DFT results

tetragonal SiC (P42/mnm, no. 136), -2% strain applied along the [100] axis by r2SCAN+D4 => calculated band gap 2.44 eV [experimental value: unstrained SiC (6H, P63mc): band gap = 3.02 eV (298 K)]
Sb3AlNAs3 (Cm), +3% biaxial strain in the (001) plane by DFT (LDA) => energy relative to the unstrained cell 8.840 meV/atom, mean in-plane stress, positive in tension 1.944 GPa
C40 CrSi2, biaxial ε∥ = -1.5%, (0001) plane by PET-OMat-S (machine-learned potential) => volume 11.6 Å³ per atom [experimental value: unstrained CrSi2 (P6422): volume = 12.02 Å³/atom (diffraction)]
tetragonal PtNi2Al3 (P4/mmm, no. 123) by DFT (LDA) (remark: without LO-TO splitting) => highest zone-center phonon frequency 369 cm⁻¹
orthorhombic WMoPt2 (Pmm2, no. 25) by EAM (force field) => volume 16.4 Å³ per atom
trigonal Li2SnF6 (P-31m, no. 162), in the Li2PbF6 lattice by DFT (PBEsol) => static dielectric constant 8.4
orthorhombic NaAlH4 (Cmcm, no. 63) by optB88-vdW => mean electron effective mass 0.84 electron masses
tetragonal Sr4Zn (I4/m, no. 87) by DFT (r2SCAN) => lattice constant a 10.48 Å, lattice constant c 4.066 Å, density 3.092 g/cm³, mean distance to the nearest neighbour 3.407 Å
tetragonal Sr2PtH4 (I4/mmm, no. 139), biaxial ε∥ = -1%, (001) plane by SevenNet-l3i5 (machine-learned potential) (remark: without LO-TO splitting) => highest zone-center phonon frequency 1993 cm⁻¹
monoclinic Al2Se2S (Cm, no. 8), in the Ga2Se2S lattice by r2SCAN+D3(BJ) => mean distance to the nearest neighbour 2.366 Å, mean distance from the Al site to its first shell of neighbours 2.467 Å
delta-Pd2Al3, biaxial ε∥ = +1%, (11-20) plane by SCAN => volume 15.8 Å³ per atom
monoclinic Mg3CdHg2S6 (C2/m, no. 12) by PBEsol+D3(BJ) (remark: doubtful) => mean electron effective mass 0.26 electron masses
rhombohedral MgSnTe2 (R-3m, no. 166), under an applied pressure of 1.5 GPa by DFT (r2SCAN) => lattice constant a 4.318 Å, lattice constant c 42.51 Å, density 5.779 g/cm³, mean distance to the nearest neighbour 3.031 Å, shortest distance from Te to its first shell of neighbours 2.972 Å, longest distance from Te to its first shell of neighbours 3.151 Å
delta-TiCu by DFT (r2SCAN) => lattice constant a 2.712 Å, lattice constant c 3.804 Å, density 6.611 g/cm³, mean distance to the nearest neighbour 2.701 Å, mean distance from Cu to its 12 nearest neighbours 2.705 Å [experimental value: a = 3.14, c = 2.856 Å (diffraction); TiCu (amorphous): density = 6.25 g/cm³]
Hf3Pd2Zn (P4mm) by hybrid DFT (HSE06) => density of states within about 0.2 eV of the Fermi level 0.617 states/eV per atom
monoclinic Cu2ZnSiS2Te2 (C2, no. 5) by DD-r2SCANH => calculated band gap 1.83 eV
tetragonal TaAl5 (P4/mmm, no. 123) by rMS-RPBEl => density of states within about 0.2 eV of the Fermi level 0.571 states/eV per atom
tetragonal ZrO2 (P42/nmc, no. 137), biaxial ε∥ = +1%, (100) plane by GW (G₀W₀@PBEsol) => calculated smallest direct gap 5.763 eV [experimental value: ZrO2 (tetragonal, P42/nmc): smallest direct gap = 5.87 eV (film, nanostructure, 5 nm layers in Al2O3 nanolaminate, Al2O3 absorption subtracted, optical transmission and reflection)]
MgZr2Sn (P4/mmm) by PET-MAD-S 1.6 (machine-learned potential) (remark: without LO-TO splitting) => highest zone-center phonon frequency 270 cm⁻¹
stannite Cu2ZnGeS4, biaxial ε∥ = -0.5%, (001) plane by CHGNet 0.3.0 (machine-learned potential) => lowest optical phonon at the zone centre (negative if imaginary) 57.99 cm⁻¹
monoclinic MgSi (P21/m, no. 11) by hybrid DFT (HSE06) => density of states within about 0.2 eV of the Fermi level 0.159 states/eV per atom, mean Fermi velocity 7.446 10⁵ m/s
orthorhombic Nb5Ag (Cmmm, no. 65), -3% strain applied along the [100] axis by r2SCAN+D3(BJ) => density of states within about 0.2 eV of the Fermi level 0.936 states/eV per atom, energy relative to the unstrained cell 7.711 meV/atom, uniaxial stress, positive in tension -4.784 GPa
tetragonal CaZn2Al2 (I4/mmm, no. 139) by DFT (r2SCAN) => density 3.932 g/cm³, mean distance to the nearest neighbour 2.651 Å, lattice constant a 4.109 Å, lattice constant c 11.25 Å, mean distance from the Ca site to its 16 nearest neighbours 3.318 Å [experimental value: a = 4.127, c = 11.671 Å]
Cs3F2Br (P-3m1) by PBEsol+D3 => calculated smallest direct gap 4.312 eV
tetragonal Pd2AuZn3 (P4/mmm, no. 123), under an applied pressure of 2.5 GPa by DFT (r2SCAN) => volume 14.3 Å³ per atom
lonsdaleite Si, +1% axial strain along [0001] at fixed cross-section by WC => lowest optical phonon at the zone centre (negative if imaginary) 96.82 cm⁻¹
TiMoCu (P4/nmm), -1.5% biaxial strain in the (100) plane by DFT (LDA) => calculated band gap 0.00 eV
tetragonal Mn2AlGe (I4mm, no. 107) by DFT (LDA) => volume 12.7 Å³ per atom
cubic Rh3Sn (Pm-3m, no. 221) by LDA (VWN) => calculated band gap 0.00 eV
monoclinic InAl2Se3 (C2/m, no. 12) by r2SCAN+D3(BJ) => formation energy -0.74 eV per atom
hexagonal WTaCu2 (P-6m2, no. 187), in the TiTaCu2 lattice by DFT (PBEsol) => density of states within about 0.2 eV of the Fermi level 0.693 states/eV per atom, mean Fermi velocity 4.508 10⁵ m/s, Drude plasma energy (mean over directions) 5.735 eV, Drude plasma energy (in the basal plane) 6.253 eV, Drude plasma energy (along c) 4.525 eV, resistivity times mean free path, ρλ (mean over directions) 7.935 10⁻¹⁶ Ω m²
orthorhombic SrCO3 (Imm2, no. 44) by B3PW91 => calculated smallest direct gap 7.016 eV